Crystal & Symmetry & Case & measured & Functional & Remark & Result \\
\hline
aluminum chromium oxide Al$_3$CrO$_6$ & R3 & - & - & r2SCAN+U & - & D$_{calc}$ 4.31 g/cm³; E$_{hull}$ (compound itself excluded from the hull) 16 meV/atom \\
calcium magnesium nitride CaMgN & C2/m & - & - & r²SCAN & - & largest atomic magnetic moment 0.01 μ_B; saturation magnetization 0.02 T; abs(P(E$_F$)) 6 % \\
yttrium zirconium nitride YZrN$_2$ & Fd$\bar{3}$m & - & - & r²SCAN & - & shear modulus 157 GPa; Young's modulus 380 GPa \\
Ag3 Li1 O6 Si2 & Pc & - & - & r2SCAN+rVV10 & - & bulk modulus K 78 GPa \\
Al2 Ca3 F2 O13 Si3 Ti1 & P$\bar{1}$ & - & - & r2SCAN with independent particles and HSE06's gap, at long wavelengths & - & long-wavelength birefringence in the independent-particle approximation 0.056; long-wavelength refractive index (IPA) 1.74 \\
Sc-Mn-Rh compound ScMnRh$_2$ & P4/mmm & (101) surface plane & - & r²SCAN & - & WF 3.95 eV \\
indium fluoride InF$_3$ & Cmcm & - & InF3 (R-3c): cohesive energy = 4.31 eV per atom (heats of formation); InF3 (hexagonal, R-3c): density = 4.39 g/cm³ (298 K) & r²SCAN & - & D$_{calc}$ 3.98 g/cm³; E$_{hull}$ (compound itself excluded from the hull) 12 meV/atom; cohesion energy 4.05 eV/atom \\
magnesium aluminum zirconium nitride MgAlZr$_6$N$_8$ & P3m1 & - & - & GGA-PBEsol & - & atomic volume 11.6 Å^3/atom \\
zinc-blende CdS & F$\bar{4}$3m & temperature: 300 & CdS (greenockite, P63mc): thermal conductivity = 14 W/(m K) (in the basal plane), thermal conductivity = 16 W/(m K) (along c) & Boltzmann equation in PET-MAD, on a structure that the potential relaxed and DFT didn't & - & proportion of lattice thermal conductivity due to interband phonon tunnelling at 300 K (Boltzmann transport, machine-learned interatomic potential) 1.35 %; 4-phonon scattering normalised by total scattering for heat-transporting modes at 300 K (phonon Boltzmann equation, MLFF) 42.5 %; MFP below which phonons contribute 50% of κ$_{lat}$ at 300 K (ML potential, BTE) 143.4 nm; lattice thermal conductivity κ$_a$ at 300 K (Boltzmann transport, ML potential) 13.59 W m⁻¹ K⁻¹; bb component of the lattice thermal conductivity tensor at 300 K (BTE with MLIP force constants) 13.59 W m⁻¹ K⁻¹; κ$_L$ along c at 300 K (MLIP-BTE) 13.59 W m⁻¹ K⁻¹ \\
sodium antimonide NaSb & P2$_1$/c & - & formation enthalpy = -66.2 kJ/mol (at 298 K) & r2SCAN+rVV10 & - & ΔH$_f$ -0.45 eV/atom \\
chalcopyrite CdSiAs$_2$ & - & - & band gap = 1.6 eV & G0W0 with spin-orbit coupling & - & theoretical energy band gap 1.53 eV \\
Na-Pt-Be compound NaPt$_2$Be$_2$ & I4/mmm & - & - & phonons alone in r2SCAN, at 300 K & - & electron MFP at 300 K from r²SCAN 9.3 nm \\
Hg2 Ni3 O8 Te1 & P4$_3$32 & temperature: 300 & - & Boltzmann equation in r2SCAN+U & without scattering by spins & directionally averaged κ$_L$ at 300 K (BTE, r2SCAN+U) 1.07 W m⁻¹ K⁻¹; minimum over directions of the lattice thermal conductivity κ$_l$ at 300 K from Boltzmann transport using r2SCAN with a Hubbard U correction 1.07 W m⁻¹ K⁻¹; κ$_L$,max/κ$_L$,min at 300 K from the r²SCAN+U phonon BTE 1.00 \\
Pd-Cu-Be compound Pd$_2$CuBe$_3$ & P4/mmm & - & - & r²SCAN & - & ΔH$_f$ -0.41 eV/atom \\
Mg8Ni3Mn2O13 & P1 & (13-2) surface & - & r²SCAN & - & E$_{surf}$ 1.03 J/m² \\
O4 Sb1 Y1 & P2/c & - & - & r²SCAN & - & fixed-lattice temperature coefficient of the bandgap dE_g/dT around 300 K using r2SCAN phonons -0.929 meV/K \\